compound & space group & system & experiment & theory & remark & result \\
\hline
VTaSi2 & Pmmm & - & - & DFT (PBE) & - & speed of sound (shear waves, polycrystal) 3.170 km/s; Debye temperature from elastic constants 432.8 K \\
MoNbSe$_{2}$Te$_{2}$ & P3m1 & - & - & PBE+D3(BJ) & - & formation energy -0.54 eV per atom \\
delafossite InCuO$_{2}$ & - & -3% biaxial strain in the (0001) plane & - & GLLB-SC & - & calculated lowest direct bandgap 1.997 eV \\
Co$_{2}$Hf & Fd$\bar{3}$m & - & volume 13.68 Å³/atom (diffraction) & AM05 & doubtful & volume 13.0 Å³/atom \\